Simulation summary

Calculations on Be3Ti5 (P4/mmm) with r2SCAN meta-GGA yield a computed electronic band gap of 0.00 eV.

With an optimally tuned hybrid with spin-orbit coupling, we obtain for 4H-SZn (P63mc) a computed electronic band gap of 4.05 eV. Experimentally, SZn (P63mc) has a band gap of 3.85 eV (4H).

Calculations on AgInSnS4 (Imma) with DD-r2SCANH with spin-orbit coupling yield a computed electronic band gap of 1.69 eV.

With DD-r2SCANH with spin-orbit coupling, we obtain for As2S2Se (P21/c) a computed electronic band gap of 1.91 eV. Experiment gives As2S2Se (amorphous) an optical gap of 2.1 eV.

With an optimally tuned hybrid with spin-orbit coupling, we obtain for ordered In0.75Ga0.25P (P-43m) a computed electronic band gap of 1.54 eV. Measurements on In0.75Ga0.25P (P63mc) find a band gap of 1.6 eV (nanostructure, 10 K, photoluminescence assigned to band-to-band emission).

Calculations on HfRb4S4 (I-42m) with r2SCAN+rVV10 yield a computed electronic band gap of 2.72 eV.

With HSE06 hybrid DFT, we obtain for wurtzite-derived MoN4Zn3 a computed electronic band gap of 3.29 eV.

With r2SCAN+U, we obtain for Cr5Li4O16Ti3 (P2/m) a computed electronic band gap of 0.29 eV.

With r2SCAN+rVV10, we obtain for Li2SrBr4 (Pnma) a computed electronic band gap of 4.73 eV.

With HSE06+D3, we obtain for ClLaTe (P4/nmm) a computed electronic band gap of 1.04 eV.

With evGW0, we obtain for Ag2SiO3 (P212121) a computed electronic band gap of 2.61 eV.

Calculations on Cd(OH)2 (P-3m1) with DD-r2SCANH with spin-orbit coupling yield a computed electronic band gap of 5.04 eV. As measured, Cd(OH)2 (P-3m1) has a band gap of 4.45 eV (nanostructure, 40 nm, optical absorption).

Calculations on AsNaTe2 (R-3m) with HSE06 hybrid DFT yield a computed electronic band gap of 1.24 eV.

With HSE06 hybrid DFT, we obtain for H3O2 (C2/c) a computed electronic band gap of 6.24 eV.

With GW (G0W0 from r2SCAN), we obtain for SiS (Cmc21) a computed electronic band gap of 1.17 eV.

With DD-RSH-CAM with spin-orbit coupling, we obtain for BiTa7O19 (P-6c2) a computed electronic band gap of 4.87 eV.